PBEsol predicts that Pd_Ru in intermetallic RuNiAl₂ (P4/mmm) (Pd doping level: 25%) has a lattice constant a of 2.974 Å, a lattice parameter c of 5.689 Å, an average distance from the dopant site to its 14 nearest neighbors of 2.733 Å and an atomic volume change ΔΩ/Ω0 of 0.423 %.
r2SCAN predicts that Ta₃B₄ (tantalum boride) (Immm) has a lattice constant a of 3.134 Å, a cell parameter along the b axis of 3.285 Å and a lattice parameter c of 14.01 Å. Experiment gives it a = 3.133 Å (on the paper's own axes).
PBEsol predicts that Zn₂GaAl₃O₈ (zinc gallium aluminum oxide) (R-3m) has a lattice constant a of 5.749 Å, a lattice parameter c of 14.24 Å, a ρ of 5.005 g cm⁻³, an average nearest-neighbor distance of 1.930 Å and an average nearest-neighbor distance around Zn (CN = 4) of 1.956 Å.
PBEsol predicts that InGa₂AsSb₂ (P3m1) has a lattice constant a of 4.316 Å and a lattice parameter c of 10.63 Å.
rev-vdW-DF2 predicts that Sb_Mo in TaMoO₄ (tantalum molybdenum oxide) (P-6m2) (1 out of 4) has a lattice constant a of 2.960 Å, a lattice parameter c of 9.726 Å, an average distance from the dopant site to its 6 nearest neighbors of 2.233 Å and an atomic volume change ΔΩ/Ω0 of 3.017 %.
PBEsol predicts that Sb_Sn in HfSnSiGeO₈ (Imm2) (1 out of 4) has a lattice constant a of 6.432 Å, a cell parameter along the b axis of 6.527 Å, a lattice parameter c of 6.017 Å, an average distance from the dopant site to its 6 nearest neighbors of 2.076 Å and an atomic volume change ΔΩ/Ω0 of 0.830 %.
PBE gives zircon-type CaCrO₄ a lattice constant a of 7.337 Å, a lattice parameter c of 6.314 Å, a ρ of 3.050 g cm⁻³, an average nearest-neighbor distance of 1.785 Å and a min. internuclear distance of 1.657 Å. In the lab, it shows a = 7.26, c = 6.26 Å (chromatite, zircon type) and a density of 3.22 g/cm³ (293 K).
PBEsol gives intermetallic RuIr (P-6m2) a lattice constant a of 2.707 Å, a lattice parameter c of 4.319 Å, a ρ of 17.77 g cm⁻³, an average nearest-neighbor distance of 2.666 Å and a min. internuclear distance of 2.666 Å.